## rock-salt NaCl (Fm-3m), Se substituting for Cl, 1 in 16
DFT-r2SCAN results
substitution energy: 3.77 eV

## FeB-type TiSi (Pnma), (001) surface, 7.4 Å film
PET-OMat-S (machine-learned potential) results
surface energy σ: 2.32 J m-2

## TiAl4 (Immm), (001) surface, 14.0 Å film
DFT-PBE results
N(E) within ~0.2 eV of EF: 0.839 states/eV per atom

## trigonal MoVN2 (P-3m1, #164)
DFT (LDA) results
N(E) within ~0.2 eV of EF: 0.483 states/eV per atom
average band velocity magnitude at EF: 4.882 10⁵ m/s

## tetragonal lutetium arsenate (I41/amd, #141)
DFT-PBE results
conduction-band effective mass: 0.42 m0

## rhombohedral boron oxide (R-3c, #167), ultrathin sheet, thickness of 2 layers
r2SCAN+rVV10 results
valence band maximum below the vacuum level: 7.50 eV

## quartz-type germanium dioxide(0001) slab, film 9.6 angstroms in thickness
r2SCAN+rVV10 results
calculated Eg: 3.81 eV
measured: bulk GeO2 (hexagonal, quartz type, P3121): band gap = 6.6 eV

## tetragonal lead zirconate (P4mm, #99)
PET-OMat-S (machine-learned potential) results
cell volume per atom: 15.0 Å^3/atom
measured: PbZrO3 (Pbam): volume = 14.25 Å³/atom (300 K, diffraction)

## willemite-II Si3N4 (I-43d), O substituting for N, 1 in 16
DFT (LDA) results
a-axis lattice constant: 6.441 Å
⟨d⟩ from the doped site to its 3 NNs: 1.811 Å
relative change in mean atomic volume: 0.702 %

## orthorhombic Al12MoWZr2 (Pmmm, #47)
MACE-MPA-0 (machine-learned potential) results
Voigt–Reuss–Hill shear modulus: 85.76 GPa
Hill-averaged Young's modulus: 212.4 GPa
ω_max(Γ) of the simulation cell: 386.4 cm^-1
Poisson's ratio νH in the Hill approximation: 0.239
polycrystalline longitudinal sound velocity: 6.966 km s⁻¹
transverse acoustic velocity vT in polycrystalline form: 4.081 km s⁻¹

## GaAlN2 (R3m), (11-20) surface, 7.9 Å film
DFT-PBE results
valence band maximum below the vacuum level: 5.59 eV

## trigonal MoSiC2 (P3m1, #156), neutral Mo vacancy (V_Mo) (site 2 of 2), 32 atoms/cell
DFT-PBEsol results
N(E) within ~0.4 eV of EF: 0.417 states/eV per atom

## rhombohedral AlScLa2O6 (R-3, #148)
vdW-DF-C09 results
calculated width of the largest electronic gap close to EF: 4.429 eV
calculated HOMO-LUMO gap: 4.429 eV

## monoclinic Al2Ga3As4P (Cm, #8)
PET-OMAD-S (machine-learned potential) results
Voigt–Reuss–Hill shear modulus: 37.09 GPa
Hill-averaged Young's modulus: 94.05 GPa
ω_max(Γ) of the simulation cell: 407.1 cm^-1
enthalpy of mixing ΔH_mix from the Cm end members Ga3Al2P5 and Ga3Al2As5: 3.863 meV/atom

## Zr2SiGe (Pmn21), (100) surface, 3.8 Å film
DFT-PBEsol results
surface energy σ: 1.94 J m-2

## antifluorite Mg2Ge (Fm-3m), neutral B interstitial, 24-atom cell, Mg-rich
AM05 results
remark: doubtful: it includes the strain energy of another functional's geometry
formation energy: 3.07 eV